Simulation summary

wurtzite ZnTe in P63mc by GGA-PBE (remark: doubtful) → static dielectric constant κ 11.6; vs measured: ZnTe (cubic, F-43m): static permittivity 10 (unclamped)
tetragonal Cs2SrV4O12 in P4/mmm, at a pressure of 6 GPa by GGA-PBEsol → static dielectric constant κ 8.6
rhombohedral NaLiHfMoO6 in R3 by GGA-PBEsol → static dielectric constant κ 41.8
KBiTe2 in R-3m by r²SCAN → static dielectric constant κ 34.5
orthorhombic PbGe2SiO8 in Cmmm, in the unit cell of SnGe2SiO8 by GGA-PBEsol (remark: doubtful) → static dielectric constant κ 17.9
monoclinic YIn2GaN4 in Cm by GGA-PBE (remark: doubtful) → static dielectric constant κ 14.4
trigonal YGaAl2N4 in P3m1, uniaxial strain ∥ [0001]: -3%, transverse dimensions constant by GGA-PBE → static dielectric constant κ 11.1
wurtzite AlAs in P63mc by r²SCAN+D3(BJ) → static dielectric constant κ 10.1; vs measured: AlAs (zincblende, F-43m): static permittivity 10.1 (298 K)
monoclinic InVO4 in C2/m by GGA-PBEsol → static dielectric constant κ 9.9
vacancy-ordered double perovskite Cs2SnCl6, uniaxial strain ∥ [001]: +2.4%, transverse dimensions constant by GGA-PBEsol → static dielectric constant κ 6.4
tetragonal ordered Al0.5Ga0.5N in P4/mmm, uniaxial [110] strain of -0.5% by PBE+D3(BJ) → static dielectric constant κ 30.1
InGa3Al2P6 in P-4m2, -3% biaxial strain in the (110) plane, other dimensions held by GGA-PBEsol (remark: doubtful) → static dielectric constant κ 11.7
rhombohedral CdTiO3 in R-3, in the unit cell of MgTiO3 by GGA-PBE → static dielectric constant κ 15.6; vs measured: unstrained CdTiO3 (R-3): static permittivity 27 (powder, in the basal plane, infrared reflectance)
YLuO3 in P3m1 by GGA-PBEsol → static dielectric constant κ 19.0
tetragonal PbTiO3 in P4mm, +2.4% isotropic strain within the (100) plane by DFT-LDA → static dielectric constant κ 275.6; vs measured: unstrained PbTiO3 (P4mm): static permittivity 190 (298 K)
GaP in R-3m, +1.5% biaxial strain in the (0001) plane by GGA-PBEsol (remark: doubtful) → static dielectric constant κ 14.1; vs measured: unstrained GaP (zinc blende, F-43m): static permittivity 11.15 (far-infrared measurements)
hexagonal ScMg2Se3F in P-6m2, +1.5% isotropic strain within the (0001) plane by GGA-PBEsol → static dielectric constant κ 25.5
rhombohedral Li2TaSbO6 in R3, +4.5% shear deformation between [0001] and [11-20] by GGA-PBEsol → static dielectric constant κ 24.3
antifluorite Li2O, -1.6% isotropic strain within the (111) plane by GGA-PBEsol → static dielectric constant κ 7.0; vs measured: Li2O (Fm-3m): static permittivity 8.06 (by infrared reflectivity, on a single crystal)
monoclinic In2GaAlO6 in Cm by GGA-PBEsol → static dielectric constant κ 15.3
tetragonal ordered Ga0.2Sc0.8N in I4/m by GGA-PBEsol → static dielectric constant κ 64.7
trigonal ordered Mg0.5Zn0.5O in P3m1, +2% isotropic strain within the (0001) plane by GGA-PBE → static dielectric constant κ 8.3
tetragonal Li4NH in I41/a, +2% isotropic strain within the (100) plane by r²SCAN → static dielectric constant κ 11.0
tetragonal ordered Sc0.5In0.5N in P4/mmm by PW91 (remark: doubtful) → static dielectric constant κ 73.9